Simulation summary

crystal & symmetry & system & observed & functional & remark & result \\
\hline
anti-Ruddlesden–Popper Ca4As2O & I4/mmm & - & a = 4.537 Å & DFT-r2SCAN & - & a 4.547 Å; unit-cell parameter c 15.40 Å; volumetric mass density 3.401 g/cc; mean distance to the closest neighbouring atom 2.572 Å \\
ordered Si0.5Ge2.5P4 & Pm & - & - & DFT-PBE & - & average volume per atom 24 Å3/atom \\
WNb3O8 & P2/m & uniaxially strained by -3% along [010] & - & DFT-PBEsol & doubtful & energy difference ΔE with respect to the unstrained lattice 10.59 meV per atom \\
L10 NiCu & P4/mmm & - & - & rSCAN & - & mean Fermi velocity ⟨vF⟩ 3.296 10⁵ m/s \\
SrCeCuO4 & I4mm & at 15 GPa & - & LAK & - & theoretical VBM–CBM gap 0.0 eV \\
HfZrPb2O6 & P4mm & - & - & MACE-MPA-0 (machine-learned potential) & - & heat of formation -2.7 eV/atom \\
ordered Ga0.8Al0.2P & I-4 & - & - & PBE+D3 & - & heat of formation -0.5 eV/atom \\
Zr2TiHfO8 & P-42m & uniaxially strained by -1% along [001] & - & DFT-PBEsol & - & a 5.059 Å; unit-cell parameter c 4.976 Å; volumetric mass density 6.999 g/cc; mean distance to the closest neighbouring atom 1.978 Å; shortest Hf–neighbor distance in the first coordination shell 2.053 Å; longest Hf–X distance (X = first-shell neighbor) 2.334 Å \\
Co2Ge & P63/mmc & pressure: 6 GPa & - & MACE-MPA-0 (machine-learned potential) & - & average volume per atom 11 Å3/atom \\
NbHfN2 & P-6m2 & pressure: 15 GPa & - & DFT-r2SCAN & - & mean density of states in a window of roughly ±0.2 eV centred on EF 0.317 states/eV per atom; mean Fermi velocity ⟨vF⟩ 4.916 10⁵ m/s \\
D022 TaPd3 & - & - & - & EAM (force field) & - & softest optical mode frequency at q = 0 (negative if unstable) 98.15 cm-1 \\
MoNbSe4 & Cm & - & - & GFN1-xTB (tight binding) & - & mean density of states in a window of roughly ±0.2 eV centred on EF 0.709 states/eV per atom \\
MoCo6Si6 & P6/mmm & - & - & r2SCAN+rVV10 & - & heat of formation -0.4 eV/atom \\
BiInTe & P3m1 & - & - & PET-OMAD-S (machine-learned potential) & - & G_VRH 5.17 GPa; VRH-averaged elastic modulus E 14.88 GPa; C11 47.15 GPa; C12 36.86 GPa; C13 36.87 GPa; C33 58.66 GPa \\
TiSnPbSrO6 & I-4 & +1.5% equibiaxial strain in (100) & - & DFT (LDA) & - & theoretical lowest direct band-gap energy E_dir 2.838 eV \\
LiAg & Pm-3m & on the lattice of ScAg & - & PET-OMat-S (machine-learned potential) & - & G_VRH 5.55 GPa; VRH-averaged elastic modulus E 14.39 GPa; C11 12.80 GPa; C12 11.24 GPa; C44 14.96 GPa; polycrystalline Poisson's ratio ν (Hill average) 0.296 \\